When Ag3In (No. 187) is calculated with DFT (PBE), the volume is 20 A^3/atom. In experiments on Ag3In (Pm-3m), the volume is 17.79 Å³/atom (diffraction).
We ran MACE-MPA-0 (machine-learned potential) on halite (NaCl) and found that its volume is 23 A^3/atom. When it is measured, the volume is 22.19 Å³/atom (diffraction).
When BaCaVO4 (I4mm) is calculated with DFT (PBEsol), the DOS within ~0.2 eV of EF is 0.366 states/eV per atom, the spin polarization ratio near the Fermi energy is 84.36 % and the largest local magnetic moment (spin contribution) is 0.840 μ_B.
We ran rSCAN on LaPd2Sb2 (No. 129) and found that its DOS within ~0.2 eV of EF is 0.350 states/eV per atom.
We ran SevenNet-l3i5 (machine-learned potential) on Lu2O3 (No. 167) and found that its formation energy from the elements is -3.7 eV/atom. In experiments on Lu2O3 (cubic, Ia-3), the formation enthalpy is -1878.2 kJ/mol, or -3.8932 eV/atom (298 K).
When Mn2PtPd (No. 47) is calculated with r2SCAN meta-GGA, the volume is 15 A^3/atom.
When Sr3Ru2O7 (I4/mmm) is calculated with rev-vdW-DF2, the DOS within ~0.4 eV of EF is 0.441 states/eV per atom, the spin polarization ratio near the Fermi energy is -21.55 % and the largest local magnetic moment (spin contribution) is 1.318 μ_B.
When Cs4SrNi3F12 (No. 166) is calculated with PBE+U, the a is 6.394 Å and the c is 31.02 Å.